First-principles data

With GGA-PBEsol, we obtain for AlIn2P2Sb [Imm2] a unit-cell parameter a of 4.192 Å, a b of 4.236 Å, a length of lattice vector c of 17.88 Å, a theoretical density of 4.606 g/cm³, a mean distance to the closest neighbouring atom of 2.528 Å and a shortest interatomic contact of 2.434 Å.
With r²SCAN, we obtain for In4Au [I4/mmm] a unit-cell parameter a of 3.368 Å and a length of lattice vector c of 21.14 Å.
Calculations on KCuS2 [Cmcm] with GGA-PBEsol yield a unit-cell parameter a of 5.397 Å, a b of 12.85 Å, a length of lattice vector c of 6.603 Å, a theoretical density of 2.419 g/cm³, a mean distance to the closest neighbouring atom of 2.441 Å and a shortest interatomic contact of 2.184 Å.
Calculations on WS2 [P63/mmc] with PBE+D3(BJ) yield a unit-cell parameter a of 3.154 Å, a length of lattice vector c of 12.13 Å, a theoretical density of 7.882 g/cm³, a mean distance to the closest neighbouring atom of 2.407 Å and a mean layer spacing of 6.065 Å. When it is measured, a = 3.155, c = 12.35 Å (hexagonal) and the density is 7.5 g/cm³ (tungstenite, hexagonal, 283 K).
Calculations on PrRu3C2 [P6/mmm] with GGA-PBE yield a unit-cell parameter a of 5.529 Å, a length of lattice vector c of 2.881 Å, a theoretical density of 10.19 g/cm³, a mean distance to the closest neighbouring atom of 2.272 Å and a mean separation ⟨d⟩ between praseodymium and its 20 closest neighbors of 3.116 Å.
With GGA-PBEsol, we obtain for a (10-10) film of TaNbN2 (about 10 Å thick) a unit-cell parameter a of 2.899 Å, a b of 5.831 Å, a mean distance to the closest neighbouring atom of 2.160 Å and a distance between the outermost atomic planes of 8.771 Å.
Calculations on Cu substituting for Ni in NiMn [P4/mmm] (1 in 18) with GGA-PBEsol yield a unit-cell parameter a of 2.479 Å, a length of lattice vector c of 3.581 Å, an average distance from the impurity site to the 12 nearest atoms of 2.513 Å and a relative variation of the volume per atom of 0.445 %.
With GGA-PBEsol, we obtain for orthorhombic PtSi a unit-cell parameter a of 5.573 Å, a b of 3.610 Å, a length of lattice vector c of 5.923 Å, a theoretical density of 12.44 g/cm³, a mean distance to the closest neighbouring atom of 2.422 Å and a shortest interatomic contact of 2.422 Å. In the lab, PtSi (Pnma) shows a = 5.61, b = 3.6, c = 5.95 Å (powder, X-ray diffraction, on the paper's own axes) and a density of 12.394 g/cm³ (MnP type, X-ray density).
Calculations on ordered Ge0.375Si0.625 [Pmm2] (ε_biaxial = +1.5%, strain plane (001)) with GGA-PBEsol yield a unit-cell parameter a of 3.969 Å, a b of 7.935 Å and a length of lattice vector c of 5.458 Å.
With GGA-PBEsol, we obtain for YB2C2 [P4/mbm] a unit-cell parameter a of 5.327 Å, a length of lattice vector c of 3.493 Å, a theoretical density of 4.508 g/cm³, a mean distance to the closest neighbouring atom of 1.746 Å and a shortest interatomic contact of 1.519 Å. In experiments on YB2C2 (P4/mbm), a = 5.351, c = 3.561 Å (powder X-ray diffraction).
Calculations on the point defect Sb_S (site 1 of 3) in SnPb4S3Te2 [Fmm2] (1 out of 9) with r²SCAN yield a unit-cell parameter a of 6.212 Å, a b of 6.205 Å, a length of lattice vector c of 31.44 Å, an average distance from the impurity site to the 6 nearest atoms of 3.132 Å and a relative variation of the volume per atom of 2.469 %.
With GGA-PBEsol, we obtain for RbAuSe [Cmcm] (under +1.6% of biaxial strain in the (100) plane) a unit-cell parameter a of 6.756 Å, a b of 8.492 Å and a length of lattice vector c of 6.901 Å. In experiments on RbAuSe (Cmcm), a = 6.782, b = 8.332, c = 6.744 Å (diffraction, on the paper's own axes).
With GGA-PBEsol, we obtain for the point defect S_N (site 3 of 8) in ordered Ge0.5Si2.5N4 [Pm] (1 out of 16) a unit-cell parameter a of 7.837 Å, a b of 2.982 Å, a length of lattice vector c of 7.790 Å, an average distance from the impurity site to the 3 nearest atoms of 2.169 Å and a relative variation of the volume per atom of 4.805 %.
With GGA-PBEsol, we obtain for NbHfCN [P-6m2] a unit-cell parameter a of 3.103 Å and a length of lattice vector c of 10.76 Å.
With r²SCAN+D3(BJ), we obtain for the point defect Te_Se (site 2 of 7) in Pt3TiSSe7 [Pm] (1 out of 14) a unit-cell parameter a of 6.245 Å, a b of 3.667 Å, a length of lattice vector c of 11.38 Å, an average distance from the impurity site to the 3 nearest atoms of 2.613 Å and a relative variation of the volume per atom of 1.014 %.
Calculations on Al substituting for Zn (site 2 of 2) in 4H-ZnS [P63mc] (25% Al) with GGA-PBE yield a unit-cell parameter a of 3.947 Å, a length of lattice vector c of 12.22 Å, an average distance from the impurity site to the 4 nearest atoms of 2.344 Å and a relative variation of the volume per atom of 2.162 %.
With rev-vdW-DF2, we obtain for the point defect Fe_Pt in Pt3TeSe5 [P31m] (1 out of 9) a unit-cell parameter a of 6.589 Å, a length of lattice vector c of 5.038 Å, an average distance from the impurity site to the 6 nearest atoms of 2.430 Å and a relative variation of the volume per atom of -1.550 %.
Calculations on the point defect Cl_O in MnO2 [P4_2nm] (1 out of 24) with GGA-PBE yield a unit-cell parameter a of 4.498 Å, a length of lattice vector c of 2.893 Å, an average distance from the impurity site to the 3 nearest atoms of 2.191 Å and a relative variation of the volume per atom of 3.493 %.
With GGA-PBE, we obtain for Zn substituting for Pt (site 1 of 3) in Co3Pt2Al [P2/m] (12.5% Zn) a unit-cell parameter a of 5.818 Å, a b of 3.739 Å, a length of lattice vector c of 7.448 Å, an average distance from the impurity site to the 12 nearest atoms of 2.610 Å and a relative variation of the volume per atom of -0.983 %.
Calculations on Re3MoS4Te4 [R3m] with GGA-PBEsol yield a unit-cell parameter a of 7.066 Å and a length of lattice vector c of 17.60 Å.
Calculations on the point defect P_S (site 3 of 4) in ZnCu5S4Te2 [P3m1] (25% P doping) with PBE+D3(BJ) yield a unit-cell parameter a of 3.784 Å, an average distance from the impurity site to the 4 nearest atoms of 2.220 Å and a relative variation of the volume per atom of -0.355 %.
With GGA-PBE, we obtain for the point defect Ge_Al in ordered Sc0.5Al0.5N [R-3m] (1 out of 7) a unit-cell parameter a of 3.053 Å, a length of lattice vector c of 14.91 Å, an average distance from the impurity site to the 6 nearest atoms of 2.083 Å and a relative variation of the volume per atom of 0.308 %.
With GGA-PBEsol, we obtain for Ge5Sn [I-4m2] a unit-cell parameter a of 4.119 Å, a length of lattice vector c of 17.53 Å, a theoretical density of 5.381 g/cm³, a mean distance to the closest neighbouring atom of 2.505 Å and a d_min (non-H atoms only) of 2.485 Å.
With r²SCAN, we obtain for CuCaP [P6_3/mmc] a unit-cell parameter a of 4.013 Å and a length of lattice vector c of 7.904 Å. When it is measured, a = 4.06, c = 7.811 Å (powder XRD).
Calculations on Ag2ReCl6 [R-3] with rev-vdW-DF2 yield a unit-cell parameter a of 6.509 Å, a length of lattice vector c of 16.74 Å, a theoretical density of 4.984 g/cm³, a mean distance to the closest neighbouring atom of 2.409 Å and a mean layer spacing of 5.581 Å. As measured, Ag2ReCl6 (R-3) has a = 6.573, c = 16.731 Å (293 K, diffraction).
With GGA-PBE, we obtain for the point defect Zn_Ga in zinc-blende GaSb [F-43m] (1 out of 16) a unit-cell parameter a of 6.205 Å, an average distance from the impurity site to the 4 nearest atoms of 2.650 Å and a relative variation of the volume per atom of -0.720 %.
Calculations on the point defect Zr_V in V2AlAuO7 [C2] (1 out of 6) with GGA-PBEsol yield a unit-cell parameter a of 7.078 Å, a b of 7.979 Å, a length of lattice vector c of 4.960 Å, an average distance from the impurity site to the 4 nearest atoms of 2.000 Å and a relative variation of the volume per atom of 2.536 %.
Calculations on In2AlSc3N6 [Cm] with r²SCAN yield a unit-cell parameter a of 16.43 Å, a b of 3.192 Å, a length of lattice vector c of 5.522 Å and a conventional unit-cell parameter β of 109.6 degrees.
Calculations on Ni5Fe2Mn [Cmmm] with GGA-PBEsol yield a unit-cell parameter a of 4.963 Å, a b of 6.984 Å and a length of lattice vector c of 4.985 Å.
Calculations on RuB2-type OsB2 with GGA-PBEsol yield a unit-cell parameter a of 2.868 Å, a b of 4.675 Å and a length of lattice vector c of 4.070 Å. Experimentally, it has a = 4.684, b = 2.871, c = 4.075 Å (on the paper's own axes).
Calculations on the point defect Pb_In (site 4 of 4) in ordered InSe0.75S0.25 [P3m1] (doped with 25% lead and biaxially strained by +1% in the (0001) plane) with PBE+D3(BJ) yield a unit-cell parameter a of 4.035 Å, a length of lattice vector c of 16.23 Å, an average distance from the impurity site to the 4 nearest atoms of 2.927 Å and a relative variation of the volume per atom of -1.628 %.
With PBE+D3(BJ), we obtain for the point defect Zn_Ga (site 3 of 3) in ordered In0.25Ga0.75Se [P3m1] (1 out of 12) a unit-cell parameter a of 3.854 Å, a length of lattice vector c of 15.74 Å, an average distance from the impurity site to the 4 nearest atoms of 2.454 Å and a relative variation of the volume per atom of -1.270 %.